First-principles data

According to PET-OMat-S (machine-learned potential), 4H-SiC (P63mc symmetry prior to optimization) has an average volume per atom of 10.5 Å3/atom. When SiC (24-layer polytype, R3m) is measured, the volume is 10.37 Å³/atom (diffraction). According to PBE+D3(BJ), ordered Hf0.5Zr0.5Cl3 (P312) has an electronic DOS in a window of about ±0.2 eV centered on the Fermi energy of 0.845 states/eV per atom. At the PBEsol level, a nanosheet of ordered CdSe0.5Te0.5 shows a mean NN distance of 2.791 angstrom, a z_max − z_min of the atomic positions of 3.725 angstrom, a cell length a of 3.952 angstrom, a b of 7.948 angstrom and a ⟨d⟩ from the Cd site to its 5 NNs of 2.862 angstrom. At the BLYP level, WC-type MoN (P-6m2) shows an electronic DOS in a window of about ±0.2 eV centered on the Fermi energy of 0.610 states/eV per atom, a ⟨vF⟩ of 5.641 10⁵ m/s and a total energy with respect to the P63mc structure of 99.18 meV per atom. According to MACE-MPA-0 (machine-learned potential), WRuIr2O8 (Cmmm) (biaxial ε∥ = -2%, (100) plane) has a total energy per atom referenced to zero strain of 14.46 meV per atom and a half-trace of the in-plane stress tensor (compression negative) of -10.53 GPa. According to PET-OMat-S (machine-learned potential), CsCl-type CuZr (-0.5% [110] uniaxial strain) has a total energy per atom referenced to zero strain of 0.079 meV per atom and a uniaxial stress σ (positive in tension) of -0.311 GPa. According to revPBE+D3, InAl2Bi3 (P3m1) has an average volume per atom of 34.8 Å3/atom. According to SevenNet-l3i5 (machine-learned potential), CaCdGeP2 (P63mc) has a stiffness matrix element C44 of 9.64 GPa, a νH of 0.347, a polycrystalline P-wave velocity of 3.847 km/s, an aggregate shear-wave velocity VS of 1.863 km/s and a Debye temperature ΘD from the average sound velocity of 216.6 K.